With GGA-PBE, we obtain for hexagonal CaAgAs (space group P-62m, no. 189) (biaxially strained by +1.6% in the (0001) plane, cell otherwise fixed) (remark: without LO-TO splitting) a highest-frequency Γ mode without LO–TO splitting of 216 cm-1.
Calculations on chalcopyrite MgSiN2 (space group I-42d, no. 122) (ε_biax = -3.6% in the (001) plane) with GGA-PBEsol (remark: without LO-TO splitting) yield a highest-frequency Γ mode without LO–TO splitting of 880 cm-1. In experiments on unstrained MgSiN2 (wurtzite-derived orthorhombic, Pna21), the highest zone-centre phonon is 1026 cm⁻¹ (powder, Raman).
With SevenNet-0 (machine-learned potential), we obtain for orthorhombic GaAlPSb (space group Pmm2, no. 25) (remark: without LO-TO splitting) a highest-frequency Γ mode without LO–TO splitting of 370 cm-1.
With MACE-MPA-0 (machine-learned potential), we obtain for orthorhombic BaI2 (space group Pnma) (remark: without LO-TO splitting) a highest-frequency Γ mode without LO–TO splitting of 105 cm-1.